compound & space group & functional & volume per atom [Å³ per atom] & experiment \\
\hline
rhombohedral Ru3SnBa4O12 & R-3m, no. 166 & r2SCAN & 14.0 & - \\
tetragonal ZrY4N5 & I4/m, no. 87 & r2SCAN & 14.0 & - \\
cubic PtNb3 & Fm-3m, no. 225 & r2SCAN & 17.1 & PtNb3 (Pm-3n): volume 17.13 Å³/atom (diffraction) \\
Li3CrO4 & Pmn21 & r2SCAN+U & 10.4 & - \\